Simulation summary

cesium gold bromide (Cs4Au3Br) in Im-3m by PBE => ρ 5.93 g/cc, ΔE vs. competing phases 14 meV/atom, cohesive energy of the solid 2.35 eV/atom
lutetium palladium germanide (LuPd2Ge) in Pnma by r2SCAN => formation energy per atom -0.9 eV/atom
barium gold nitride (Ba2AuN) in R-3m by r2SCAN => formation energy per atom -0.7 eV/atom
Si2O3(OH)2·2H2O in Cc by r²SCAN+rVV10 => formation energy per atom -1.8 eV/atom; vs expt.: H6Si2O7 (phase not stated): formation enthalpy = -611.2 kcal/mol (298 K)
potassium silver phosphide (K2AgP) in Cmcm by HSE06 => average volume per atom 29 A^3/atom; vs expt.: volume = 28.14 Å³/atom (diffraction)
silver gold fluoride (AgAuF5) in P-1 by r2SCAN => ρ 6.20 g/cc, ΔE vs. competing phases -1 meV/atom, cohesive energy of the solid 2.79 eV/atom
V2ReIr in Fm-3m by r2SCAN => magnetic moment per atom 0.4 μB per atom
ReO2 in I4/mcm by PBE => average volume per atom 10 A^3/atom; vs expt.: ReO2 (Pbcn): volume = 10.41 Å³/atom (diffraction)
CsAgBr3 in C2221 by r2SCAN => average volume per atom 33 A^3/atom
cesium titanium beryllium arsenide (Cs2Ti2BeAs4) in P4_2/mcm by r²SCAN+rVV10 => compression modulus 34 GPa
nickel palladium hydride (NiPdH) in P4/mmm by r2SCAN => magnetic moment per atom 0.2 μB per atom
NaEuOs4P4 in Cmmm by r2SCAN => ρ 10.59 g/cc, cohesive energy of the solid 5.53 eV/atom, DOS at the Fermi level 0.42 per eV per atom
thallium monofluoride in Pbcm by r²SCAN+rVV10 => ρ 9.07 g/cc, cohesive energy of the solid 3.51 eV/atom; vs expt.: density = 8.36 g/cm³ (293 K), cohesive energy = 582 kJ/mol (heats of formation)
Mg2GeO4 in Fd-3m by r2SCAN => average volume per atom 10 A^3/atom; vs expt.: volume = 10.01 Å³/atom (diffraction)
CsKH2 in P-3m1 by r²SCAN+rVV10 => formation energy per atom -0.3 eV/atom
FeBe3 in Pm-3m, double counting: fixed, kelvin: 600 by PBEsol+DMFT at 600 K with a fixed double counting, paramagnetic => DMFT spectral gap in the paramagnetic state 0.0 eV, ratio of the DMFT effective mass to the band mass 2.6, DMFT Sommerfeld coefficient per mole of formula units 26.5 mJ/(mol K²), maximum single-axis long-lived local moment of the paramagnetic phase from DMFT 0.9 Bohr magnetons, largest single-axis instantaneous local moment from dynamical mean-field theory 1.71 Bohr magnetons
ordered Ba0.5Ca0.5Cl2 in P2_1/m by r²SCAN+rVV10 => average volume per atom 26 A^3/atom
Rb2ZnCrF6 in P4/mmm by HSE06 => formation energy per atom -2.8 eV/atom
MgAlSiN3 in P2_1 by PBEsol, fully quasi-harmonic => average linear CTE at 300 K from full quasi-harmonic PBEsol calculations 3.9 10⁻⁶/K
VSBr in P-3m1 by r²SCAN+rVV10 => formation energy per atom -1.1 eV/atom
ScPtCd2 intermetallic in Cmcm by r2SCAN => magnetic moment per atom 0.0 μB per atom
IrTe6Cl3 in R-3c by HSE06 => calculated minimum direct band gap 0.83 eV
Ca2LuOsO6 in P21/c by r2SCAN => average volume per atom 13 A^3/atom
rubidium chromium fluoride (RbCrF3) in P3_121 by r²SCAN+U => magnetic moment per atom 0.8 μB per atom